formula & symmetry & case & theory & remark & result & experiment \\
\hline
V2NbIr3 & P4/mmm & - & SevenNet-0 (machine-learned potential) & - & stiffness matrix element C44 76.51 GPa; Voigt-Reuss-Hill Poisson ratio ν_VRH 0.411; longitudinal wave velocity of the polycrystalline aggregate 4.714 km s⁻¹; transverse elastic wave velocity in the polycrystal 1.834 km s⁻¹; Debye temperature Θ_D from the average sound velocity 251.9 K & - \\
VGeO4 & Cmmm & - & r2SCAN meta-GGA & - & theoretical density 5.417 g/cm^3; mean NN distance 1.895 Å & - \\
Re3S5Se & P3m1 & - & r2SCAN+rVV10 & - & calculated E_gap 0.00 eV & - \\
Ti2Cr & I4/mmm & +1.5% biaxial strain in the (001) plane & DFT (PBEsol) & - & volume per atom 14.8 Å³ per atom & - \\
MnCoNi2Al4 & P4/mmm & - & MACE-MPA-0 (machine-learned potential) & - & formation energy from the elements -0.53 eV atom⁻¹ & - \\
TeSe2 & P2_1 & - & HSE12s & - & calculated smallest direct gap 1.688 eV & - \\
AsS2 & P-3m1 & - & SCAN+rVV10 & - & DOS near E_F (about ±0.2 eV) 0.454 states/eV per atom; mean magnitude of the group velocity on the Fermi surface 4.886 10⁵ m/s & - \\
LiCuAg3Zn4 & Imm2 & - & r2SCAN+SOC & - & DOS near E_F (about ±0.2 eV) 0.256 states/eV per atom & - \\
YBi & Pm-3m & - & MACE-MPA-0 (machine-learned potential) & - & volume per atom 29.8 Å³ per atom & - \\
Ta2O5 & C2/m & pressurized to 6 GPa & HSE06 hybrid DFT & - & calculated smallest direct gap 3.567 eV; median optical transition energy 9.322 eV & Ta2O5 (Amm2) at ambient pressure: band gap 4.0 eV (powder, diffuse reflectance) \\
Sn2CrTe2F2 & P-4m2 & +3% isotropic strain within the (001) plane & HSE06 hybrid DFT & not the ground state & calculated E_gap 0.00 eV & - \\
pre-perovskite PbTiO3 & I4/m & - & AK13 & - & directionally averaged hole effective mass (harmonic mean) 1.233 mₑ & - \\
Ta2MoGe2Si4 & C2 & at 12 GPa & MS2 & - & DOS near E_F (about ±0.2 eV) 0.305 states/eV per atom & - \\
Mn3Fe6Ni4Pd2 & P-1 & - & DFT (PBEsol) & doubtful & theoretical density 9.535 g/cm^3; mean NN distance 2.445 Å; a-axis lattice constant 4.303 Å; length of lattice vector b 4.312 Å; lattice constant c 10.37 Å; average Pd-site bond length (12 nearest neighbors) 2.533 Å & - \\
C14H10 & P2_1 & pressurized to 4 GPa & r2SCANh & - & calculated E_gap 3.19 eV & - \\
Sr2Pt4AgP3 & P-4m2 & - & r2SCAN meta-GGA & doubtful & DOS near E_F (about ±0.2 eV) 0.385 states/eV per atom & - \\
Pb2TiSnO6 & Fm-3m & - & DFT (PBEsol) & - & volume per atom 12.8 Å³ per atom & - \\
Ca3LuNP2 & Immm & - & HSEsol & - & calculated E_gap 1.09 eV & - \\
CdTe & P4_2/mnm & - & DFT (PBEsol) & - & theoretical density 5.504 g/cm^3; mean NN distance 2.793 Å; a-axis lattice constant 7.924 Å; lattice constant c 4.613 Å; average Cd-site bond length (4 nearest neighbors) 2.821 Å & CdTe (cubic, F-43m): density 5.86 g/cm³ \\
Lu3CuO6 & P-1 & uniaxially strained by +3% along [010] & r2SCAN meta-GGA & - & conduction-band effective mass 1.72 mₑ & - \\
MgHg2S3 & P-3m1 & - & r2SCAN meta-GGA & - & theoretical density 7.187 g/cm^3; mean NN distance 2.691 Å; a-axis lattice constant 3.842 Å; lattice constant c 9.430 Å; average S-site bond length (6 nearest neighbors) 2.720 Å & - \\
ScSb3Se6 & R-3m & -1% biaxial strain in the (0001) plane & EV93 & - & calculated smallest direct gap 0.163 eV & - \\
Ir2NiCu2Al5 & Cm & -3% isotropic strain within the (010) plane & r2SCAN meta-GGA & - & a-axis lattice constant 11.61 Å; length of lattice vector b 4.211 Å; lattice constant c 6.673 Å; theoretical density 8.593 g/cm^3; mean NN distance 2.408 Å; minimum distance from Cu to its nearest neighbors 2.392 Å & - \\
In2O3 & C2/m & - & r2SCAN meta-GGA & - & calculated smallest direct gap 1.284 eV & In2O3 (Ia-3): band gap 2.61 eV \\
Zr2CoRuSi2 & C2/m & - & HSE06 hybrid DFT & - & B_0 196 GPa & - \\
Cu6MgGe & Cmmm & atomic ordering with Cmmm symmetry & HSE06 hybrid DFT & - & calculated E_gap 0.00 eV & - \\
Fe3Co4Sn & P4/mmm & - & PET-OMat-S (machine-learned potential) & without LO-TO splitting & highest-frequency Γ mode without LO–TO splitting 270 cm⁻¹ & - \\
In2SSe2 & R3m & on the lattice of Sb2SSe2 & evGW@r2SCAN & - & calculated E_gap 1.11 eV & - \\
Rb3RhH6 & Fm-3m & - & DFT-LDA & - & volume per atom 15.2 Å³ per atom & - \\
BiSO & I4/mmm & - & DFT-LDA & without LO-TO splitting & highest-frequency Γ mode without LO–TO splitting 501 cm⁻¹ & - \\
CsSbN2 & Fd-3m & pressurized to 2 GPa & GW (G0W0 from HSE06) & - & calculated smallest direct gap 2.309 eV & - \\
Ge3H10Cl2N2O4 & P-1 & - & rVV10 & - & B_0 16 GPa & - \\